Simulation summary

With SCAN, we obtain for TaAs [P63/mmc] a DOS within ~0.2 eV of EF of 0.275 states/eV per atom. Calculations on wurtzite magnesium telluride (at p = 4 GPa) with rSCAN yield a volume per atom of 31 A^3/atom. As measured, MgTe (P63mc) at ambient pressure has a volume of 33.00 Å³/atom (diffraction).